Task: estimate the HSE06 result for ordered Ga0.75Al0.25As (space group No. 160).
Answer: calculated smallest direct gap 1.588 eV
Experimentally, Ga0.75Al0.25As (alloy, F-43m) has a band gap of 1.81 eV (film, 300 K, direct, reflectivity).

Q: What does PET-MAD-S 1.6 (machine-learned potential) give for AlGa4PSb4 (space group No. 160)?
A: The formation energy is -0.24 eV/atom.

Task: estimate the r²SCAN+D3(BJ) result for GaGeP (space group No. 156) (applied [0001]–[11-20] shear of +4.5%).
Answer: calculated smallest direct gap 1.155 eV

Q: What does MACE-MPA-0+D3(BJ) (machine-learned potential) give for zinc indium tin nitride (ZnIn2SnN4) (space group No. 82)?
A: The lowest optical phonon at the zone centre (negative if imaginary) is 116.8 cm⁻¹.

Task: estimate the PET-MAD-S 1.6 (machine-learned potential) result for zinc-blende ZnS (space group F-43m).
Answer: mean lattice thermal conductivity at 300 K 45.92 W/(m K) and mean lattice thermal conductivity at 300 K with a single isotope of each element 52.87 W/(m K)
When it is measured, the thermal conductivity is 27 W/(m K) (300 K).

Q: What does r2SCAN give for mercury phosphide (HgP2) (space group No. 12)?
A: The density of states within about 0.2 eV of the Fermi level is 0.351 states/eV per atom and the mean Fermi velocity is 7.627 10⁵ m/s.

Task: estimate the RPA@r²SCAN result for strontium palladium platinum hydride (Sr2PdPtH8) (space group No. 12).
Answer: formation energy -0.46 eV/atom

Task: estimate the SOGGA result for LaAu2Ga2 (space group I4/mmm).
Answer: formation energy -0.68 eV/atom

Q: What does CHGNet 0.3.0+D3(BJ) (machine-learned potential) give for γ-N (remark: without LO-TO splitting)?
A: The highest zone-center phonon frequency is 2352 cm-1.
In the lab, N2 (Pa-3) shows a highest zone-centre phonon of 2328 cm⁻¹ (Raman).

Task: estimate the r²SCAN+D3(BJ) result for Cd6TeS5 (space group No. 8).
Answer: volume 26.2 Å³/atom

Task: estimate the MACE-MPA-0 (machine-learned potential) result for scandium niobium selenide (Sc4Nb3Se) (space group No. 65).
Answer: volume 21.0 Å³/atom

Task: estimate the LDA result for Al3P2As (space group No. 44) ((001)-plane biaxial strain: -0.8%).
Answer: calculated smallest direct gap 1.416 eV